AgCuO [Cmme, no. 67], at 2.5 GPa by GGA-PBEsol (remark: doubtful) → cell parameter along the b axis 8.001 Å, unit-cell edge length c 3.429 Å
Sn6SSe2Te3 [C2, no. 5] by GGA-PBE (remark: doubtful) → cell parameter along the b axis 13.43 Å
rokühnite (H4FeO2Cl2) by GGA-PBE → cell parameter along the b axis 8.534 Å, unit-cell edge length c 3.545 Å, D_calc 2.291 g cm⁻³, average nearest-neighbour interatomic distance 1.378 Å, β angle of the conventional unit cell 103.2 degrees; vs experimental value: b = 8.548, c = 3.637 Å (X-ray diffraction, on the paper's own axes), density = 2.358 g/cm³
PdSeS [Pca21, no. 29], +3% uniaxial strain along [010] by rev-vdW-DF2 (remark: doubtful) → cell parameter along the b axis 7.606 Å